Simulation summary

According to LDA, Al2NP (R3m) (-2.4% biaxial strain parallel to (0001)) has a strain energy of 12.39 meV per atom and a ⟨σ∥⟩ (tension positive) of -5.340 GPa.
According to r2SCAN, Ca2AgSn (P4/mmm) has a mass density of 4.815 g/cm3, an average nearest-neighbour interatomic distance of 3.226 Å, an a of 3.633 Å, a c of 8.016 Å and a mean distance d_avg of the 8 nearest atoms from the Ag site of 3.193 Å.
At the r2SCAN+rVV10 level, Zn2HfO4 (Fd-3m) shows an effective mass of electrons of 0.34 mₑ.
At the HSE06 level, Sc4As3S (Cmmm) shows a DOS near EF (about ±0.2 eV) of 0.206 states/eV per atom, a G_VRH of 66.25 GPa, a Young's modulus (Voigt–Reuss–Hill average) of 161.6 GPa, a ν_VRH of 0.219, a speed of sound (longitudinal, polycrystalline) of 6.328 km/s and a shear sound speed (polycrystalline) of 3.795 km/s.
At the vdW-DF3-opt1 level, Rb2LiInBr2Cl4 (P-1) (remark: doubtful: it includes the strain energy of another functional's geometry) shows a ΔHf of -1.78 eV atom⁻¹.
At the optB88-vdW level, PdGa (Pm-3m) shows a DOS near EF (about ±0.2 eV) of 0.332 states/eV per atom and an average Fermi velocity of 8.866 10⁵ m/s.
According to HSE06, WC-type MoC (+3% biaxial strain parallel to (10-10)) has an average volume per atom of 10.6 Å^3/atom.
According to HSE06, K2LiP (R3m) has a calculated bandgap energy of 0.52 eV.
At the HSE06 level, Y5Mg (P-6m2) shows a softest optical mode frequency at q = 0 (negative if unstable) of 36.09 1/cm.
According to PBEsol, LaOBr (P4/nmm) has an εs of 15.3. In the lab, LaOBr (tetragonal layered, P4/nmm) shows a static permittivity of 9 (nanostructure, along c, 300 K, Dirac point shift in dual-gated graphene field-effect devices).
At the LDA (VWN) level, SrCaSSe (R3m) (remark: doubtful: the result may owe much to the strain of another method's geometry) shows a calculated smallest direct gap of 2.707 eV.
At the r2SCAN level, Nb4InZnC2 (P-6m2) shows a resistivity ρ at 300 K of 40.8 μΩ-cm.
According to PET-OMat-S (machine-learned potential), AgInSiS4 (I-4) has a K0 of 31 GPa.
According to r2SCAN+D3(BJ), InGaSSe (P63mc) has an a of 3.787 Å, a c of 16.35 Å, a mass density of 4.834 g/cm3 and an average nearest-neighbour interatomic distance of 2.493 Å.
At the r2SCAN level, SrHfO3 (R-3) (remark: without LO-TO splitting) shows a highest Γ-point phonon frequency of 665 1/cm.
At the rev-vdW-DF2 level, MoVN2 (P-6) shows a DOS near EF (about ±0.4 eV) of 0.458 states/eV per atom.
At the r2SCAN+D3(BJ) level, Ca3Sb2S4Te2 (R-3m) (+1.5% biaxial strain parallel to (0001)) (remark: without LO-TO splitting) shows a highest Γ-point phonon frequency of 309 1/cm.
At the LDA level, VCuGa2 (P4/mmm) shows a ΔHf of -0.23 eV atom⁻¹.
At the r2SCAN level, YAlGa (P-6m2) shows a mass density of 4.924 g/cm3, an average nearest-neighbour interatomic distance of 2.717 Å, an a of 4.325 Å, a c of 3.864 Å and a mean distance d_avg of the 3 nearest atoms from the Ga site of 2.497 Å.
At the rVV10 level, HfZrNbTe6 (P3m1) (-0.8% biaxial strain parallel to (0001)) (remark: without LO-TO splitting) shows a highest Γ-point phonon frequency of 226 1/cm.
According to LDA, ordered Mo0.5W0.5O3 (Pma2) (remark: doubtful: it includes the strain energy of another functional's geometry) has a mixing enthalpy with respect to Pbcm WO3 and Pbcm MoO3 of 2.237 meV per atom.
According to r2SCAN, CdZn4Se4Te (R3m) (at 1 GPa) has a softest optical mode frequency at q = 0 (negative if unstable) of 24.34 1/cm.
According to PBEsol, InGaV2O8 (C2/m) has a mean clamped-ion dielectric constant of 4.297, an isotropic average of the lattice thermal conductivity tensor at room temperature of 9.468 W/(m·K), a direction-averaged lattice contribution to the thermal conductivity at room temperature with every element isotopically pure of 9.491 W/(m·K) and a polarization-averaged long-wavelength refractive index of 2.073.
At the HSE06 level, CaSiF6 (Fm-3m) shows a ν_VRH of 0.312, a speed of sound (longitudinal, polycrystalline) of 6.489 km/s, a shear sound speed (polycrystalline) of 3.395 km/s and a Debye temperature from elastic constants of 454.9 K.